{"compound": "ScNi2Pt2Au", "space_group": "Imm2", "system": "+2.4% biaxial strain in the (001) plane", "method": "r2SCAN", "volume [Å³/atom]": 15.3}
{"compound": "TaAgCu", "space_group": "P4/nmm", "system": "-1.5% uniaxial strain along [100]", "method": "PBEsol", "volume [Å³/atom]": 15.3}
{"compound": "SrMgPd2Zn", "space_group": "I-4m2", "method": "PBEsol", "volume [Å³/atom]": 20.3}
{"compound": "Ba2Mg2AsSbF2", "space_group": "P4mm", "method": "PET-MAD-S 1.6 (machine-learned potential)", "volume [Å³/atom]": 24.5}
{"compound": "ordered HgSe0.125Te0.875", "space_group": "Pmm2", "method": "PBEsol", "volume [Å³/atom]": 33.9}
{"compound": "ZrNbV4", "space_group": "Cm", "method": "r2SCAN", "volume [Å³/atom]": 15.7}
{"compound": "CaBiSeS", "space_group": "R3m", "method": "mBEEF", "volume [Å³/atom]": 26.6}
{"compound": "hexagonal tungsten carbide", "system": "+1.5% biaxial strain in the (11-20) plane", "measured": "unstrained WC (P-6m2): volume 10.32 Å³/atom (diffraction)", "method": "PET-MAD-S 1.6 (machine-learned potential)", "volume [Å³/atom]": 10.8}
{"compound": "W3VSe8", "space_group": "P-6m2", "method": "rev-vdW-DF2", "volume [Å³/atom]": 20.6}
{"compound": "CdMgSSe", "space_group": "R3m", "method": "r2SCAN", "volume [Å³/atom]": 25.7}
{"compound": "PuZn2", "space_group": "Fd-3m", "measured": "volume 19.47 Å³/atom (diffraction)", "method": "MACE-MPA-0 (machine-learned potential)", "volume [Å³/atom]": 19.1}
{"compound": "cinnabar-type mercuric telluride", "measured": "HgTe (F-43m): volume 33.70 Å³/atom (diffraction)", "method": "r2SCAN", "volume [Å³/atom]": 32.8}
{"compound": "ordered W0.75Mo0.25O3", "space_group": "I4mm", "system": "+1.2% uniaxial strain along [100]", "method": "r2SCAN", "volume [Å³/atom]": 14.1}
{"compound": "Mg4SiGeO8", "space_group": "F-43m", "system": "+0.75% biaxial strain in the (001) plane", "method": "HSE06", "volume [Å³/atom]": 9.8}
{"compound": "Ru4Rh2NiAl7", "space_group": "C2/m", "system": "at 12 GPa", "method": "r2SCAN", "volume [Å³/atom]": 12.4}
{"compound": "CsCoC4O4", "space_group": "I-4", "system": "-0.5% biaxial strain in the (001) plane", "method": "PET-OMat-S (machine-learned potential)", "volume [Å³/atom]": 19.6}
{"compound": "Cs2Sr2PAs", "space_group": "P4mm", "method": "rMS-RPBEl", "volume [Å³/atom]": 42.7}
{"compound": "CaHfN2", "space_group": "I4_1/amd", "method": "r2SCAN", "volume [Å³/atom]": 12.9}
{"compound": "SrAg4Zn", "space_group": "P-6m2", "method": "r2SCAN", "volume [Å³/atom]": 21.1}
{"compound": "Cs2Rb2TeSe", "space_group": "Imma", "method": "PBEsol", "volume [Å³/atom]": 48.9}
{"compound": "La6GeAs2", "space_group": "Amm2", "method": "SevenNet-0 (machine-learned potential)", "volume [Å³/atom]": 29.7}
{"compound": "CsRb2ReO4", "space_group": "I-42m", "method": "HSE06", "volume [Å³/atom]": 22.3}
{"compound": "Pd3In4", "space_group": "C2/m", "method": "PBEsol", "volume [Å³/atom]": 20.7}
{"compound": "C14 TiCr2", "space_group": "P6_3/mmc", "system": "-2% biaxial strain in the (0001) plane", "measured": "unstrained TiCr2 (P63/mmc): volume 14.05 Å³/atom (diffraction)", "method": "PBEsol", "volume [Å³/atom]": 12.7}